{"compound": "Sc5Co6Al", "space_group": "Cmmm, orthorhombic", "method": "DFT (r2SCAN)", "largest spin moment within a sphere [μB]": 1.14}
{"compound": "Cu3NbSe2S2", "space_group": "Cmm2, orthorhombic", "method": "DFT (r2SCAN)", "electrons per atom (filled shells, Cu 3d)": 9.7, "band centre from the valence band top (filled shells, Cu 3d) [eV]": -2.18, "electrons per atom (filled shells, Nb 4d)": 4.2, "electrons per atom (filled shells, Se 4p)": 4.5, "band centre from the valence band top (filled shells, Se 4p) [eV]": -3.10, "electrons per atom (filled shells, S 3p)": 4.6}
{"compound": "EuAl2Si2", "space_group": "P-3m1, trigonal", "method": "DFT (r2SCAN)", "magnetic moment [μB/atom]": 1.4, "observed": "saturation moment per atom 1.4 μB (single crystal, in a saturating field, 2 K, SQUID magnetisation)"}
{"compound": "Zr2TiRh2In3", "space_group": "Amm2, orthorhombic", "method": "DFT (r2SCAN)", "interband ε2 (3 eV)": 15, "interband ε2 (5 eV)": 11}
{"compound": "TiTaPt2", "space_group": "P4/mmm, tetragonal", "method": "DFT (r2SCAN)", "colour CIELAB (L*)": 81, "colour CIELAB (a*)": 0.00, "colour CIELAB (b*)": 8, "colour CIELAB (C*)": 8}
{"compound": "YBiNi2O6", "space_group": "R3, rhombohedral", "method": "r2SCAN+U", "electrons per atom (filled shells, Ni 3d)": 8.2, "band centre from the valence band top (filled shells, Ni 3d) [eV]": -2.51, "electrons per atom (filled shells, O 2p)": 5.0, "band centre from the valence band top (filled shells, O 2p) [eV]": -2.60}
{"compound": "Cs2RbH3", "space_group": "P-3m1, trigonal", "method": "r2SCAN+rVV10 shifted to the HSE06 gap", "refractive index at long wavelengths": 1.68, "electronic permittivity": 2.83, "refractive index at 589 nm": 1.74, "birefringence at long wavelengths": 0.002, "birefringence at 589 nm": 0.002, "Abbe number": 15}
{"compound": "Rb2BiSbO4", "space_group": "C2", "method": "DFT (r2SCAN)", "electron effective mass [m_e]": 0.85}
{"compound": "stillwellite-type PrGeBO5", "space_group": "P31, trigonal", "method": "DFT (r2SCAN)", "electron effective mass [m_e]": 0.54}
{"compound": "K3Zn2FeF9", "space_group": "C2/m", "method": "hybrid DFT (HSE06)", "theoretical band gap [eV]": 3.4}
{"compound": "U3O6S2", "space_group": "Amm2", "method": "r2SCAN+U shifted to the HSE06 gap", "refractive index at long wavelengths": 2.82, "electronic permittivity": 7.94, "refractive index at 589 nm": 3.52, "birefringence at long wavelengths": 0.655, "birefringence at 589 nm": 1.319, "onset of direct absorption at 1 per μm [eV]": 1.51}
{"compound": "YScPd14", "space_group": "P4/mmm", "method": "DFT (r2SCAN)", "resistivity times mean free path along worst axis [×10⁻¹⁶ Ω m²]": 16.2}
{"compound": "C5H7N5O2S", "space_group": "P21/c, monoclinic", "method": "hybrid DFT (HSE06)", "theoretical least direct gap [eV]": 4.15, "theoretical band gap with spin-orbit coupling [eV]": 4.13}
{"compound": "KAc(SeO3)2", "space_group": "R-3, rhombohedral", "method": "hybrid DFT (HSE06)", "theoretical least direct gap [eV]": 6.02, "theoretical band gap with spin-orbit coupling [eV]": 5.69, "theoretical least direct gap with spin-orbit coupling [eV]": 6.02}
{"compound": "NbCoNiB2", "space_group": "I-4m2", "method": "DFT (r2SCAN)", "reflectance (450 nm) [%]": 49, "reflectance (550 nm) [%]": 56, "reflectance (633 nm) [%]": 61, "reflectance (650 nm) [%]": 61}
{"compound": "ZnMoF6", "space_group": "C2/m", "method": "r2SCAN+U", "electron density of states mass [m_e]": 16, "effective density of conduction states at 300 K [per cm³]": 1.7e+21, "distance to the next conduction band of its spin [eV]": 2.55, "distance to the conduction bottom of the other spin [eV]": 1.10, "hole mass [m_e]": 4.8, "hole density of states mass [m_e]": 2.8}
{"compound": "BaPdPtSb2", "space_group": "I4/mmm, tetragonal", "method": "r2SCAN+rVV10", "remark": "metallic, and in good metals electrons carry most of the heat", "electronic thermal conductivity by Wiedemann Franz at 300 K (r2SCAN) [W/(m K)]": 20, "bulk over shear modulus": 2.46, "longitudinal sound speed [km/s]": 3.83, "transverse sound speed [km/s]": 1.97, "mean sound speed [km/s]": 2.21, "Debye temperature [K]": 227, "minimum lattice thermal conductivity [W/(m K)]": 0.52}
{"compound": "CaS3O10", "space_group": "P21/c, monoclinic", "method": "DFT (r2SCAN)", "gap slope with pressure [meV/GPa]": 60.4, "theoretical gap slope with log volume [eV]": -1.88, "theoretical least direct gap slope with log volume [eV]": -1.83, "hydrostatic bulk modulus [GPa]": 31.1}
{"compound": "CaGaB3O7", "space_group": "Cmme, orthorhombic", "method": "DFT (r2SCAN)", "electrons per atom (filled shells, O 2p)": 5.0, "band centre from the valence band top (filled shells, O 2p) [eV]": -3.10}
{"compound": "LiPaNpO6", "space_group": "P-31c, trigonal", "method": "DFT (r2SCAN)", "electrons per atom (filled shells, Np 5f)": 3.6, "band centre from the valence band top (filled shells, Np 5f) [eV]": -1.65, "electrons per atom (filled shells, O 2p)": 4.6, "band centre from the valence band top (filled shells, O 2p) [eV]": -2.47}
{"compound": "PdIn", "space_group": "Cmcm, orthorhombic", "method": "DFT (r2SCAN)", "plasma frequency [eV]": 6.80, "rms Fermi velocity [×10⁵ m/s]": 10.0, "resistivity times mean free path [×10⁻¹⁶ Ω m²]": 11.0, "lowest plasma frequency [eV]": 6.24, "highest plasma frequency [eV]": 7.26, "resistivity times mean free path along best axis [×10⁻¹⁶ Ω m²]": 10.0}
{"compound": "CdH2P2O7", "space_group": "C2/c", "method": "DFT (r2SCAN)", "bulk modulus [GPa]": 58}
{"compound": "Ni9Pt2Cu", "space_group": "P4/mmm, tetragonal", "method": "DFT (r2SCAN)", "theoretical band gap with spin-orbit coupling [eV]": 0.00}
{"compound": "Bi6SnTe10", "space_group": "R-3m", "method": "r2SCAN+rVV10 shifted to the HSE06 gap", "theoretical onset above band gap [eV]": 0.22, "onset of direct absorption at 10 per μm [eV]": 1.28, "direct absorption at 589 nm [per μm]": 100, "efficiency of an ideal solar cell 0.5 μm thick by direct absorption [%]": 23.0}
{"compound": "Y12Co5Ga", "space_group": "Immm, orthorhombic", "method": "DFT (r2SCAN)", "electrons per atom (filled shells, Ga 4p)": 2.7, "band centre from the Fermi level (filled shells, Ga 4p) [eV]": -1.39}
{"compound": "SrMgAgSn2", "space_group": "I-4m2, tetragonal", "method": "DFT (r2SCAN)", "unscreened plasma energy of free electrons [eV]": 4.16, "least unscreened plasma energy over polarisations [eV]": 3.47, "lowest plasmon [eV]": 11.98, "sunlight absorbed by an opaque piece [%]": 51, "daylight through a 10 nm film [%]": 28, "width of hyperbolic range [eV]": 0.29}
{"compound": "Li3AmO4", "space_group": "I4/mmm, tetragonal", "method": "DFT (r2SCAN)", "distance to the next valence band of its spin [eV]": 0.00}
{"compound": "TlAg2HgF8", "space_group": "F222", "method": "r2SCAN shifted to the HSE06 gap", "refractive index at long wavelengths": 1.99, "electronic permittivity": 3.96, "refractive index at 589 nm": 1.42, "birefringence at long wavelengths": 0.176, "birefringence at 589 nm": 0.457, "onset of direct absorption at 1 per μm [eV]": 1.60}
{"compound": "C16H18Cs2N4O12V2", "space_group": "P-1, triclinic", "method": "r2SCAN+rVV10 shifted to the HSE06 gap", "refractive index at long wavelengths": 1.93, "electronic permittivity": 3.73, "refractive index at 589 nm": 2.11, "birefringence at long wavelengths": 0.567, "birefringence at 589 nm": 0.893, "onset of direct absorption at 1 per μm [eV]": 2.64}
{"compound": "BaRhIrSi2", "space_group": "I-4m2", "method": "DFT (r2SCAN)", "nearest neighbours (Ir–Si) [Å]": 2.36, "nearest neighbours (Rh–Si) [Å]": 2.36, "nearest neighbours (Ba–Si) [Å]": 3.46}
{"compound": "Y5Sc", "space_group": "Cmmm, orthorhombic", "method": "DFT (r2SCAN)", "site moments (Sc) [μB]": 0.82}
{"compound": "CsPrTiS4", "space_group": "P21/m", "method": "hybrid DFT (HSE06)", "remark": "4f levels left out", "theoretical least direct gap [eV]": 3.14}